An ultrathin sheet of BiSbTe<sub>3</sub> was studied in HSE06 hybrid DFT, where its computed direct gap E<sub>g</sub>,dir equals 1.380 eV.

Within DFT (PBEsol), ordered In<sub>0.5</sub>Ga<sub>0.25</sub>Al<sub>0.25</sub>As (Cm, no. 8) is found to have a V/N of 25 Å^3/atom.

A sheet of Al2SeS (two layers, parallel, Se over Al) was studied in PBE+D3(BJ) (remark: doubtful), where its IP equals 5.9 eV.

ordered PbHf<sub>0.5</sub>Zr<sub>0.5</sub>O<sub>3</sub> (P4mm, no. 99) (superlattice with a 1 + 1 repeat) was studied in DFT (PBE), where its conduction-band effective mass equals 0.32 m_0.

MoVS2Se2 (P3m1) was studied in rev-vdW-DF2, where its density of states within about 0.4 eV of the Fermi energy equals 0.323 states/eV per atom, its spin polarization P close to the Fermi level equals -16.79 % and its largest atomic spin magnetic moment equals 0.709 μB.

Within PET-OMAD-S (machine-learned potential), ordered In<sub>0.5</sub>Al<sub>0.25</sub>Ga<sub>0.25</sub>Sb<sub>0.5</sub>As<sub>0.5</sub> (Pc, no. 7) (superlattice with a 2 + 2 repeat) is found to have a bulk modulus of 51 GPa.

Within r2SCAN meta-GGA, PbSnSeS (P4/mmm, no. 123) is found to have a V/N of 27 Å^3/atom.

Within HSE06 hybrid DFT, an ultrathin sheet of MoS<sub>2</sub> (two monolayers stacked with a 180° twist, sulfur above sulfur) is found to have an IP of 6.1 eV.

Ga<sub>2</sub>AlP<sub>3</sub> (P3m1, no. 156) was studied in GFN1-xTB (tight binding), where its V/N equals 22 Å^3/atom.

Within DFT-LDA, an ultrathin sheet of SnSiCS (bilayer, 180° twist, Sn on top of S) (remark: doubtful) is found to have an IP of 3.6 eV.

A sheet of ZrSSe (two layers, turned 180°, Se over S) was studied in HSE06 hybrid DFT, where its computed direct gap E<sub>g</sub>,dir equals 1.895 eV.

Ir was studied in PW91, where its V/N equals 14 Å^3/atom. Experiment gives Ir (Fm-3m) a volume of 14.15 Å³/atom (diffraction).

Within PBE+D3(BJ), a sheet of Bi2Se2Te (two layers, parallel, Se over Bi) is found to have an a-axis lattice constant of 4.205 Å, a mean NN distance of 2.941 Å, a geometric thickness (center to center of the outermost atoms) of 17.38 Å and an interlayer separation d (center to center) of 10.08 Å.

Ge was studied in AM05, where its V/N equals 23 Å^3/atom. Experimentally, it has a volume of 22.63 Å³/atom (298 K, diffraction).

Mg2Pt2TlHgSi2 (P3m1) (2 + 2 superlattice) was studied in DFT (PBE), where its density of states within about 0.4 eV of the Fermi energy equals 0.348 states/eV per atom.

Ni<sub>2</sub>PtFe (P2/m, no. 10) was studied in RPBE (remark: doubtful: it includes the strain energy of another functional's geometry), where its formation energy from the elements equals -0.1 eV per atom.

Within DFT (PBE), Ag5CuInSn (Pmm2) (1 + 1 superlattice) is found to have a V/N of 18 Å^3/atom.

RuFeBi<sub>2</sub>O<sub>6</sub> (R3, no. 146) (superlattice with a 1 + 1 repeat) was studied in r2SCAN meta-GGA, where its spin polarization P close to the Fermi level equals -7.53 % and its largest atomic spin magnetic moment equals 3.925 μB.

Within PET-OMAD-S (machine-learned potential), ScLuCsCAs (P4mm, no. 99) (superlattice with a 2 + 2 repeat) is found to have a V/N of 30 Å^3/atom.

An ultrathin sheet of TaS<sub>2</sub> (two monolayers stacked with a 180° twist, sulfur above sulfur) was studied in PBE+D3(BJ), where its a-axis lattice constant equals 3.307 Å, its mean NN distance equals 2.469 Å, its geometric thickness (center to center of the outermost atoms) equals 9.623 Å and its interlayer separation d (center to center) equals 6.485 Å.

Within SevenNet-0 (machine-learned potential), ordered Mg<sub>0.25</sub>Cd<sub>0.25</sub>Zn<sub>0.5</sub>O (P3m1, no. 156) (superlattice with a 1 + 1 repeat) is found to have a G<sub>VRH</sub> of 31.64 GPa, an E<sub>VRH</sub> of 86.86 GPa, a C11 of 156.2 GPa, a C12 of 90.13 GPa, a C13 of 86.96 GPa and a C33 of 185.1 GPa.

Within DFT (PBEsol), PbCdCs<sub>2</sub>F<sub>6</sub> (Fm-3m, no. 225) (superlattice with a 1 + 1 repeat) is found to have a conduction-band effective mass of 0.66 m_0.

An ultrathin sheet of ordered GaTe<sub>0.5</sub>Se<sub>0.5</sub> (bilayer, 0° twist, Te atop Se) was studied in rev-vdW-DF2 (remark: doubtful), where its IP equals 5.6 eV.

NiCoP<sub>2</sub> (P-3m1, no. 164) was studied in DFT (PBE), where its computed E<sub>gap</sub> equals 0.0 eV.

Within PET-OMat-S (machine-learned potential), Sn<sub>2</sub>CdMnN<sub>2</sub>P<sub>2</sub> (P3m1, no. 156) (superlattice with a 1 + 1 repeat) is found to have a V/N of 19 Å^3/atom.

Within DFT-LDA, an ultrathin sheet of CdSiSeTe<sub>2</sub> (two monolayers stacked with a 180° twist, tellurium above tellurium) is found to have a computed E<sub>gap</sub> of 0.0 eV.

An ultrathin sheet of Sb<sub>2</sub>Se<sub>3</sub> (two monolayers stacked with a 180° twist, selenium above selenium) was studied in PBE0@PBE, where its computed E<sub>gap</sub> equals 1.2 eV.

Within DFT (PBE), Y2Au2SnGe (P3m1) (2 + 2 superlattice) is found to have a formation energy from the elements of -0.8 eV per atom.

ordered PbS<sub>0.25</sub>Se<sub>0.25</sub>Te<sub>0.5</sub> (Pm, no. 6) was studied in DFT (PBE), where its formation energy from the elements equals -0.5 eV per atom.

Within PBE+D3(BJ), an ultrathin sheet of BiInPBr (bilayer, 180° twist, Bi on top of In) is found to have a bilayer E<sub>bind</sub> per unit area of 0.456 J/m^2.

Within RPBE, PbTaS<sub>2</sub> (P6<sub>3</sub>/mmc, no. 194) (remark: doubtful: it includes the strain energy of another functional's geometry) is found to have a formation energy from the elements of -0.8 eV per atom.

Within MACE-MPA-0+D3(BJ) (machine-learned potential), ordered Zr<sub>0.5</sub>Ti<sub>0.5</sub>Cl<sub>4</sub> (P2, no. 3) (superlattice with a 1 + 1 repeat) is found to have a bulk modulus of 15 GPa.